First-principles data

formula, space group, system, method, remark, result, experiment
ordered Sn0.5Ge0.5S0.25Se0.75, "R3m, no. 160", -, HSE06, -, calculated energy gap 0.42 eV, -
ordered Ba0.8Ca0.2Te, "R-3m, no. 166", -, PET-OMat-S (machine-learned potential), -, stiffness matrix element C44 23.14 GPa; νH 0.260; vL (polycrystal) 3.268 km s⁻¹; polycrystalline shear wave velocity 1.861 km s⁻¹; θD^el 177.2 K, -
RhCe2, "R-3m, no. 166", -, SevenNet-0 (machine-learned potential), doubtful: it relaxed to a cell whose proportions differ from the given one's by over 8%, minimum optical phonon frequency ω_min at the Γ point (imaginary modes negative) 48.98 cm^-1, -
HfTaB4, Pmmm, -, WC, -, formation energy per atom -0.88 eV per atom, -
normal spinel magnesium aluminum oxide, -, -1.6% isotropic strain within the (111) plane, PBEsol, -, "minimum optical phonon frequency ω_min at the Γ point (imaginary modes negative) 247.0 cm^-1; average κL at 300 K 38.79 W/m·K; κL (⊥ c, 300 K) 38.45 W/m·K; lattice thermal conductivity parallel to c (300 K) 39.47 W/m·K; directionally averaged lattice thermal conductivity at 300 K without isotope scattering 39.28 W/m·K", "unstrained MgAl2O4 (Fd-3m): thermal conductivity = 15 W/(m K) (ceramic), thermal conductivity = 23 W/(m K) (single crystal, 303 K, digitized by NIST from a figure with several data sets)"
BiSrCdAsO6, "R3, no. 146", -, WC, doubtful: it includes the strain energy of another functional's geometry, formation energy per atom -1.54 eV per atom, -
Al5Ru, "I4/mcm, no. 140", -, PBEsol, -, minimum optical phonon frequency ω_min at the Γ point (imaginary modes negative) 134.5 cm^-1; basal-plane ρe-ph at 300 K 40.07 μΩ cm; ρph(300 K) along c 46.53 μΩ cm; λep 0.468; electron MFP at 300 K 4.682 nm, -
Ti6Nb4CoPd, I4/mmm, -, r2SCAN, -, formation energy per atom -0.09 eV per atom, -
ordered Sn0.25Ge0.75, "R-3m, no. 166", -, HSE12, -, atomic volume 25.7 Å^3/atom, -
In2CdSrGe, "I4mm, no. 107", -, r2SCAN, -, formation energy per atom -0.35 eV per atom, -
D022 tantalum trialuminide, -, -1.5% isotropic strain within the (100) plane, r2SCAN, -, c-axis length 8.377 Å; ρ 7.102 g/cm^3; average distance from each atom to its closest neighbor 2.704 Å; d_min(Al–first shell) 2.704 Å; longest center-to-vertex distance in the Al coordination polyhedron 2.852 Å; strain perpendicular to the (100) plane 0.883 %, "unstrained TaAl3 (D0_22 type, I4/mmm): c = 8.553 Å; unstrained TaAl3 (tetragonal, I4/mmm): density = 6.74 g/cm³ (theoretical density)"
InLuB2O6, "R-3, no. 148", -, LDA, -, atomic volume 10.5 Å^3/atom, -
HgAg2GeS2Te2, "C2, no. 5", "-4.5% uniaxial deformation along [010], cell otherwise fixed", mBJ, -, calculated min. direct gap 0.839 eV, -
dibarium silicate, "I4/mmm, no. 139", -, r2SCAN, -, ρ 6.222 g/cm^3; average distance from each atom to its closest neighbor 2.069 Å; unit-cell parameter a 3.883 Å; c-axis length 12.99 Å; mean distance between the barium site and the 9 closest atoms 2.739 Å, Ba2SiO4 (Pnma): density = 5.4 g/cm³
Ni2AgRu3, "P3m1, no. 156", -, PET-OMat-S (machine-learned potential), -, formation energy per atom 0.17 eV per atom, -
ordered Mg0.2Cd0.8Se, "I-4m2, no. 119", -, PBEsol, -, directionally averaged hole effective mass (harmonic mean) 0.221 m₀; GH 15.23 GPa; Hill-averaged Young's modulus 41.56 GPa; stiffness matrix element C11 77.00 GPa; stiffness matrix element C12 32.29 GPa, -
MgOF, C2/m, -, PBE0-1/3, -, atomic volume 9.7 Å^3/atom, -
RuNb2Ti, "F-43m, no. 216", P = 9 GPa, PET-OMat-S (machine-learned potential), -, atomic volume 15.7 Å^3/atom, -
Fe6AlGaSi4, I4/mmm, +1.5% uniaxial strain along [001], r2SCAN, -, calculated energy gap 0.00 eV, -
Nb4MoC2N3, P-6m2, -, r2SCAN, -, formation energy per atom -0.91 eV per atom, -
CsCl-type RuSc, -, -, PET-OMAD-S (machine-learned potential), -, compression modulus 141 GPa, -
Ga2MgSiN4, "I-42m, no. 121", +1.5% isotropic strain within the (001) plane, MVS, -, calculated energy gap 3.52 eV, -
Ga2Zn3, "P-3m1, no. 164", -, MS-B86bl, -, formation energy per atom 0.13 eV per atom, -
Al3PAs2, "P3m1, no. 156", -, PBEsol, -, conduction-band effective mass 0.31 m₀, -